DFT results

Formula; Symmetry; System; Functional; Remark; Result; experiment
La2SbO2; I4/mmm; -; LDA; -; calculated VBM–CBM gap 0.00 eV; La2SbO2 (anti-ThCr2Si2 type tetragonal, I4/mmm): band gap = 0.17 eV (film, optical absorption)
Ga2IrMn; P4/mmm; -0.5% [100] uniaxial strain; GGA-PBEsol; -; "near-Fermi-level density of states (DOS, window half-width ≈ 0.2 eV) 0.383 states/eV per atom; average vF 5.678 10⁵ m/s; spin polarisation near the Fermi level -12.84 %; largest on-site spin moment 2.390 Bohr magnetons; ΔE vs. the undeformed cell 0.224 meV per atom; σ_uniaxial (tensile > 0) -1.056 GPa"; -
Bi2Ag2Au; Cmce; ε_biax = +2.4% in the (100) plane, all other strains zero; r²SCAN; doubtful; near-Fermi-level density of states (DOS, window half-width ≈ 0.2 eV) 0.412 states/eV per atom; -
VBN2; P-6m2; -; GGA-PBE; not the ground state; calculated VBM–CBM gap 0.00 eV; -
CuPtCoFe5; P4/mmm; -; SevenNet-0 (machine-learned potential); -; "C44 71.76 GPa; Hill-averaged Poisson ratio 0.429"; -
w-aluminum nitride; -; at p = 12 GPa; r²SCAN+D4; -; "lowest zone-centre optic mode frequency (negative when imaginary) 250.0 cm^-1; mean high-frequency relative permittivity 4.116; isotropically averaged refractive index n(λ → ∞) 2.029; optical birefringence (extraordinary minus ordinary) 0.049"; "AlN (P63mc) at ambient pressure: electronic permittivity = 4.6; AlN (wurtzite, P63mc) at ambient pressure: refractive index = 2.15 (300 K, infrared)"
tetragonal SiS2; I-42d; +0.8% biaxial strain in the (001) plane; PET-OMAD-S (machine-learned potential); without LO-TO splitting; highest Γ-point phonon frequency 539 cm^-1; unstrained SiS2 (bulk chain structure of edge-sharing tetrahedra, Ibam): highest zone-centre phonon = 630 cm⁻¹ (Raman)
HfPtSi; Pnma; +1.5% biaxial strain in the (001) plane; r²SCAN; -; mean atomic volume 16.3 Å³ per atom; unstrained HfPtSi (Pnma): volume = 15.91 Å³/atom (diffraction)